Formula & Space group & Case & measured & Functional & Result \\
\hline
Cu$_3$VSSe$_3$ & R3m & - & - & DD-r²SCANH & computed minimum direct band gap 2.321 eV \\
MgS & F-43m & - & - & r²SCAN+D3(BJ) & computed minimum direct band gap 4.154 eV \\
ordered Cd$_{0.25}$Zn$_{0.75}$O & P$\bar{4}$m2 & with the lattice vectors of MgZn$_3$O$_4$ & Cd0.25Zn0.75O (alloy, P63mc): band gap = 2.46 eV (film, near-band-edge luminescence) & PBE0 & computed minimum direct band gap 2.586 eV \\
ordered TlAuSe$_{0.5}$Te$_{0.25}$S$_{0.25}$ & Imm2 & - & - & HISS & computed minimum direct band gap 1.154 eV; hole effective mass (harmonic mean over directions) 0.471 m₀ \\
α-quartz SiO2 & P3221 & - & SiO2 (P42/mnm): optical gap = 8.75 eV (single crystal, 290 K, optical absorption threshold) & DD-PBE0 & computed minimum direct band gap 10.35 eV \\
calcium magnesium nitride (CaMg$_2$N$_2$) & P$\bar{3}$m1 & - & band gap = 3.2 eV (trigonal P-3m1, powder, 300 K, diffuse reflectance) & HSE06 & computed minimum direct band gap 3.279 eV \\
Ba$_3$Zr$_2$SnO$_9$ & P$\bar{3}$m1 & - & - & PBEsol & computed minimum direct band gap 4.132 eV \\
Zn3MoN4 & Pmn21 & - & - & vdW-DF3-opt2 & computed minimum direct band gap 2.404 eV \\